Calculated properties

crystal & space group & method & remark & V/N [Å3/atom] & experiment \\
\hline
GdVO4 & I41/amd & rVV10 & - & 14.1 & volume = 13.86 Å³/atom (293 K, diffraction) \\
Gd(NO$_{3}$)(OH)$_{2}$ & P2$_{1}$ & AM05 & - & 10.2 & volume = 10.11 Å³/atom (296 K, diffraction) \\
WOCl$_{4}$ & I4 & RPBE & it relaxed far from the starting structure & 42.1 & volume = 23.94 Å³/atom (diffraction) \\
K3Nb2AsSe11 & Cc & HSEsol & - & 27.6 & volume = 27.76 Å³/atom (diffraction) \\
Ag$_{2}$Nb(S$_{2}$)(P$_{2}$S$_{6}$) & Pnma & DFT (LDA) & it relaxed far from the starting structure & 19.8 & volume = 20.92 Å³/atom (diffraction) \\
KPb$_{2}$Cl$_{5}$ & P2$_{1}$/c & DFT-PBEsol & it relaxed far from the starting structure & 26.8 & volume = 27.44 Å³/atom (diffraction) \\
zinc-blende BP & - & r²SCAN, at 300 K with vibrations & - & 11.8 & volume = 11.68 Å³/atom (diffraction) \\
NiB & Cmcm & HSE06+D3 & - & 7.6 & volume = 8.02 Å³/atom (diffraction) \\
cubic ScF$_{3}$ & - & DFT-HSE06 & - & 16.4 & volume = 16.15 Å³/atom (300 K, diffraction) \\
Cr5Ge3 & I4/mcm & BLYP & - & 13.8 & - \\
rhombohedral KIO$_{3}$ & R3m & DFT-PBEsol & - & 17.2 & KIO3 (P1): volume = 17.78 Å³/atom (diffraction) \\
AlB2-type NbB$_{2}$ & - & PET-OMATPES (a learned potential that was trained on r²SCAN), at its own relaxed structure and not DFT's & - & 9.3 & - \\
Cu3Mg(OH)6Cl2 & P-3m1 & SCAN & - & 10.7 & volume = 10.88 Å³/atom (293 K, diffraction) \\
wurtzite ZnO & P63mc & r²SCANh & - & 11.7 & volume = 11.90 Å³/atom (293 K, diffraction) \\
CaTaO$_{2}$N & Pmc2$_{1}$ & vdW-DF-cx & - & 12.2 & - \\
cubic Laves phase LaIr$_{2}$ & - & rev-vdW-DF2 & - & 19.0 & volume = 18.92 Å³/atom (diffraction) \\
TlHgCl$_{3}$ & Pnma & DFT-HSE06 & - & 31.6 & - \\
half-Heusler MnIrSn & - & vdW-DF-cx & - & 18.7 & volume = 19.69 Å³/atom (diffraction) \\
ZnS$_{2}$ & Pa$\bar{3}$ & DFT-r2SCAN & - & 17.5 & - \\
Cs$_{2}$Hg$_{3}$S$_{4}$ & Ibam & BEEF-vdW & - & 32.5 & volume = 29.19 Å³/atom (293 K, diffraction) \\
Ni$_{3}$S$_{4}$ & Fd$\bar{3}$m & DFT-HSE06 & - & 15.9 & volume = 16.05 Å³/atom (diffraction) \\
Pd$_{3}$P$_{2}$S$_{8}$ & P$\bar{3}$m1 & vdW-DF-cx & - & 22.5 & volume = 22.54 Å³/atom (diffraction) \\
SiB6 & Pm-3m & BLYP & - & 10.3 & volume = 10.06 Å³/atom (diffraction) \\
hambergite (Be$_{2}$(BO$_{3}$)(OH)) & - & DFT-HSE06 & - & 8.3 & volume = 8.26 Å³/atom (diffraction) \\
orthorhombic Sb2Se3 & Pnma & r²SCAN-L & - & 29.5 & volume = 27.09 Å³/atom (diffraction) \\
BaCuB$_{2}$O$_{5}$ & C2 & PBE0 & - & 13.3 & volume = 13.04 Å³/atom (diffraction) \\
A15 Cr$_{3}$Ga & - & DFT-PBE & - & 12.1 & volume = 12.58 Å³/atom (diffraction) \\
triclinic CuWO4 & P-1 & r²SCAN+U & - & 11.1 & volume = 11.10 Å³/atom (diffraction) \\
ScCl$_{3}$ & R$\bar{3}$ & rVV10 & - & 25.6 & volume = 26.11 Å³/atom (293 K, diffraction) \\
mcconnellite (CuCrO$_{2}$) & - & RPBE & - & 11.4 & volume = 10.91 Å³/atom (diffraction) \\
SrFe$_{2}$As$_{2}$ & I4/mmm & DFT-HSE06 & - & 20.8 & volume = 19.04 Å³/atom (diffraction) \\
MnV$_{2}$O$_{4}$ & Fd$\bar{3}$m & r²SCAN+D4 & - & 10.8 & volume = 11.04 Å³/atom (diffraction) \\